With GGA-PBE, we obtain for L10 ZnPt an a-axis lattice constant of 2.875 Å, a unit cell dimension c of 3.538 Å, a calculated density of 14.79 g/cm^3, a mean nearest-neighbor separation of 2.695 Å, a shortest Zn–neighbor distance in the first coordination shell of 2.695 Å and a distance from zinc to the furthest atom in its first coordination sphere of 2.875 Å. When it is measured, a = 2.864, c = 3.51 Å (diffraction).
With r²SCAN, we obtain for ScPb2NbO6 (Amm2) a formation energy per atom of -2.56 eV per atom.
Calculations on ordered InP0.5Sb0.5 (R-3m, no. 166) (biaxial ε∥ = +3%, (0001) plane) with PET-OMat-S (machine-learned potential) yield a strain energy of 6.349 meV per atom and a half-trace of the in-plane stress tensor (compression negative) of 1.576 GPa.
Calculations on Al2BiScO6 (P4/mmm, no. 123) with GGA-PBEsol yield a volume of 10.0 A^3/atom.
Calculations on In3Ga2Sb2As3 (R3m) with SevenNet-0 (machine-learned potential) yield a formation energy per atom of -0.19 eV per atom.
Calculations on Ti2WNbO8 (Imm2, no. 44) with GGA-PBE yield a density of states N(E) averaged over approximately EF ± 0.4 eV of 0.596 states/eV per atom.
With AM05, we obtain for Au2In5Sb7 (R3m, no. 160) a density of states N(E) averaged over approximately EF ± 0.4 eV of 0.300 states/eV per atom.
Calculations on InTe (Fm-3m, no. 225) ((001) plane strained biaxially by -3.6%, remaining dimensions unchanged) with PBE+D3(BJ) yield a density of states N(E) averaged over approximately EF ± 0.2 eV of 0.404 states/eV per atom, a mean Fermi velocity ⟨vF⟩ of 10.61 10⁵ m/s, a strain energy of 33.53 meV per atom and a half-trace of the in-plane stress tensor (compression negative) of -5.410 GPa.
Calculations on ordered Sc0.5Al0.5N (I4_1/amd, no. 141) with MACE-MPA-0 (machine-learned potential) yield an E − E(P3m1) of 15.26 meV per atom.
With GGA-PBEsol, we obtain for CaF2-type NiSi2 a frequency of the lowest Γ-point optical mode (negative values denote imaginary frequencies) of 313.2 cm^-1.
With r²SCAN, we obtain for PtTiSi2 (Pmn2_1, no. 31) (biaxial ε∥ = +0.75%, (001) plane) a computed band gap of 0.00 eV.
With SevenNet-0+D3(BJ) (machine-learned potential), we obtain for LiK5S6 (Amm2, no. 38) (remark: doubtful: it relaxed to a cell whose proportions differ from the given one's by over 8%) a formation energy per atom of -1.03 eV per atom.